| Compound | Space group | Case | Functional | Remark | Result | expt. |
|---|---|---|---|---|---|---|
| TaNbV2O8 (tantalum niobium vanadium oxide) | No. 2 | - | CHGNet 0.3.0 (machine-learned potential) | - | bulk modulus B 177 GPa | - |
| TaWN2 | P-6m2 | - | DFT (PBE) | - | lattice parameter a 2.910 angstrom; c 5.792 angstrom; D_calc 15.35 g/cm³; average nearest-neighbor distance 2.212 angstrom; shortest interatomic distance 2.206 angstrom | - |
| Hf3Ta2C5 | Immm | - | DFT (PBEsol) | - | formation energy per atom -0.9 eV atom⁻¹ | - |
| cubic boron arsenide | No. 216 | - | DFT (PBEsol) | - | atomic volume 14 A^3/atom | volume = 13.63 Å³/atom (diffraction) |
| Si4CGe3 | R3m | neutral Si vacancy (site 2 of 4), 32-atom cell, from the pure elements | DFT (PBEsol) | - | defect formation energy 1.3 eV | - |
| wurtzite CdO | P63mc | (11-20) surface, 3.6 Å film | MACE-MPA-0 (machine-learned potential) | - | specific surface energy 0.6 J m⁻² | CdO (Fm-3m): mean surface energy = 0.5 J/m² (rough surface enthalpy from heat of dissolution of powder, heat of solution calorimetry) |
| Heusler MnCo2Si (110) surface | - | 7.9-Å-thick slab | DFT (PBEsol) | - | specific surface energy 2.5 J m⁻² | - |
| intermetallic OsRuAl4 (100) surface | No. 12 | 12.5-Å-thick slab | DFT (PBEsol) | - | average nearest-neighbor distance 2.580 angstrom; vertical distance between the film's topmost and bottommost nuclei 10.96 angstrom; shortest interatomic distance 2.571 angstrom | - |
| SrSbSe2F | P4/nmm | sheet, 1 layer | PBEsol+D3(BJ) | doubtful: it includes the strain energy of another functional's geometry | formation energy per atom -1.7 eV atom⁻¹ | - |
| intermetallic Li2AgSn | No. 216 | Pd incorporated on the Ag sublattice, 1 in every 8 substituted | r2SCAN meta-GGA | - | lattice parameter a 6.508 angstrom; mean distance between the dopant and its 8 nearest neighbours 2.773 angstrom; relative change in mean atomic volume -1.188 % | - |
| Li2HOI (001) surface | No. 62 | 6.5-Å-thick slab | MACE-MPA-0 (machine-learned potential) | - | specific surface energy 0.2 J m⁻² | - |
| delta-cesium lead iodide | No. 62 | - | MACE-MPA-0 (machine-learned potential) | - | atomic volume 49 A^3/atom | volume = 44.51 Å³/atom (295 K, diffraction) |
| ordered W0.5Mo0.5O3 | No. 6 | sheet, 2-layer | HSE06@PBE | doubtful | ionization potential 9.9 eV | - |
| PbSnTe2 (lead tin telluride) | No. 12 | (010)-oriented surface, 4.6-Å-thick slab | r2SCAN+rVV10 | - | EA 3.7 eV | - |
| Sc2FeCoO6 (scandium iron cobalt oxide) | No. 146 | - | DFT (PBEsol) | - | G_Hill 79.06 GPa; VRH-averaged elastic modulus E 210.2 GPa; elastic stiffness c11 328.7 GPa; elastic stiffness c12 186.9 GPa; elastic stiffness c13 143.3 GPa; elastic stiffness c33 267.6 GPa | - |
| HfSSe | No. 156 | neutral Se vacancy, 27-atom supercell, elemental reference states | SevenNet-0+D3(BJ) (machine-learned potential) | - | defect formation energy 2.7 eV | - |
| gray antimony (Sb) | - | (0001)-oriented surface, 11.0-Å-thick slab | DFT (PBE) | doubtful: it includes the strain energy of another functional's geometry | specific surface energy 0.2 J m⁻² | - |
| rock-salt tantalum carbide | - | - | PET-MAD-S 1.6 (machine-learned potential) | - | atomic volume 11 A^3/atom | volume = 11.04 Å³/atom (diffraction) |
| BaCa | Pm-3m | (110) surface, 9.8 Å film | DFT (PBEsol) | - | vacuum work function 2.6 eV | - |
| 4H-tin disulfide | - | sheet, 4-layer | PBE+D3(BJ) | doubtful | EA 5.4 eV | SnS2 (P-3m1): electron affinity = 4.16 eV (single crystal, 300 K, slight surface contamination, possible band bending, XPS and IPES) |
| CdZnSSe | No. 24 | - | DFT (PBE) | - | mean nearest-neighbour (NN) distance of zinc for a coordination number of 4 2.427 angstrom | - |
| intermetallic SrZrAg2Ga2 | No. 44 | - | DFT (PBE) | without LO-TO splitting | highest optical phonon frequency at Γ 190 cm⁻¹ | - |
| rock-salt strontium telluride (110) surface | - | 7.0-Å-thick slab | HSEsol | - | ionization potential 4.3 eV | - |
| KF | Fm-3m | (001) surface, 10.8 Å film | PBE+D4 | - | EA 0.6 eV | - |